Task: estimate the TASK result for triclinic C8H6Br4 in No. 2.
Answer: calculated Eg 3.79 eV

Task: estimate the HSE result for Pd5Ag2Te in I4mm (+2.4% uniaxial strain along [001]).
Answer: calculated Eg 0.00 eV

Task: estimate the TASK result for orthorhombic HfSe2 (hafnium diselenide) in No. 29.
Answer: calculated Eg 1.63 eV
Experimentally, HfSe2 (1T octahedral layered, P-3m1) has a band gap of 1.13 eV.

Q: What does PBE0 give for monoclinic InIrS4 in No. 10 (lattice fixed to that of IrAuS4)?
A: The calculated Eg is 1.72 eV.